Cu2Hg3Ga2S2Cl6 [P-1] by HSEsol => static dielectric constant 7.8
Cu2GeTe3 [Pm] by r2SCAN+rVV10 => formation energy -0.03 eV per atom [lab value: Cu2GeTe3 (phase not stated): formation enthalpy = -92 kJ/mol (298 K, EMF)]
CuAlSi2N4 [Pc] by MPB, on r2SCAN+rVV10 with the gap of HSE06 => shortest wavelength at which a waveguide's dispersion is anomalous 556 nm
AlHf3S6 [C2/m] by r2SCAN+rVV10 => density 6.42 g/cm³, energy above competing phases 93 meV/atom, cohesive energy 5.79 eV/atom, states at Fermi level 0.35 per eV per atom
Mg3As2I12 [P2/m], (001)-oriented surface by r²SCAN => ionization potential 6.36 eV
In4AsSe3 [Pm-3m] by r²SCAN => volume 24.4 Å³ per atom
Mg3BiSb5 [I2_12_12_1] by strained cells' levels (r2SCAN, without spin-orbit coupling) => electrons' deformation potential 2.3 eV
CuZn2AlTe4 [I-42m] by HSE06 => calculated least direct gap 2.26 eV
NaTaO2 [P63/mmc], temperature: 300 by Boltzmann equation in r2SCAN => mean lattice thermal conductivity in r2SCAN at 300 K 46.3 W/(m K), lattice thermal conductivity in its worst direction at 300 K by the Boltzmann equation in r2SCAN 7.11 W/(m K), ratio of the best direction's lattice thermal conductivity to the worst's at 300 K by the Boltzmann equation in r2SCAN 9.27, mean width of the phonons, as a share of their frequency, at 300 K by the Boltzmann equation in r2SCAN 0.90 %, share of the lattice thermal conductivity that is tunnelling between modes at 300 K by the Boltzmann equation in r2SCAN 0.00 %
antiperovskite Mn3NiN [Pm-3m] by r²SCAN => net magnetic moment 0.00 μB per atom
La2ZnSb4 [P-4m2], spin-orbit: if heavy by the Boltzmann equation for a metal (r2SCAN, scaled by Ziman's formula, with PBEsol's spin-orbit correction) => phonon-limited resistivity at 77 K by Ziman's formula in r2SCAN, with any correction for spin-orbit coupling 9.08 μΩ cm
MgZr3P4 [Pm-3m] by r²SCAN => volume 18.7 Å³ per atom
Ta3VC4 [Cmmm] by r²SCAN => density 12.43 g/cm³, energy above competing phases 31 meV/atom, cohesive energy 8.01 eV/atom, states at Fermi level 0.33 per eV per atom
Os2B [P6_3/mmc] by r²SCAN => shear modulus 214 GPa, Young's modulus 542 GPa
Ca2PtInGaAs3 [P3m1], (10-10)-oriented surface by r2SCAN+rVV10 => surface energy 0.98 J/m²
WO3 [P2_1/c] by r2SCAN+U => volume 13.3 Å³ per atom [lab value: WO3 (P4/nmm): volume = 13.83 Å³/atom (diffraction)]
Ir2Ga3 [Pbcn] by r²SCAN => shear modulus 49 GPa, Young's modulus 135 GPa
Sc3C4 [P4/mmm] by r²SCAN => shear modulus 42 GPa, Young's modulus 114 GPa
La3YNi2Ti2O12 [P-1] by r²SCAN => largest atomic moment 1.59 μB, magnetisation 0.00 T, lead of parallel spins over the best other order -83 meV per magnetic atom
CaTiCl6 [R-3] by r2SCAN+U+rVV10 => net magnetic moment 0.00 μB per atom
CuHg2GaTe4 [I-4] by HSE06 => calculated least direct gap 0.61 eV
Li2In4AlAs3Se4 [C2] by r2SCAN+rVV10 => shear modulus 22 GPa, Young's modulus 56 GPa
SiAs12O20 [I-4] by HSEsol => calculated band gap 4.70 eV
Li2MgTa2Nb2O8 [Pm] by r²SCAN => shear modulus 120 GPa, Young's modulus 293 GPa